formula & symmetry & method & remark & result & lab value \\
\hline
S3 Y2 & P$\bar{3}$m1, trigonal & HSE12 & - & min. optical phonon freq. at Γ (imag. as negative) 92.37 cm^-1 & - \\
SiC2N4 & Pn-3m & r2SCAN+D4 & - & static dielectric constant κ 4 & - \\
GeSi3 & I-42d & r2SCAN meta-GGA & without LO-TO splitting & highest phonon wavenumber at q = 0 (without LO–TO splitting) 501 cm^-1 & Si0.75Ge0.25 (diamond-type random alloy, Fd-3m): highest zone-centre phonon = 502 cm⁻¹ (film, 300 K, Raman scattering) \\
Co1 O3 Sr2 & Immm, orthorhombic & r2SCAN meta-GGA & - & volumetric mass density 5.445 g/cm³; nearest-neighbor distance averaged over all atoms 2.113 Å; lattice parameter a 3.561 Å; b 3.875 Å; c lattice constant 12.47 Å; average Sr-site bond length (7 nearest neighbors) 2.591 Å & - \\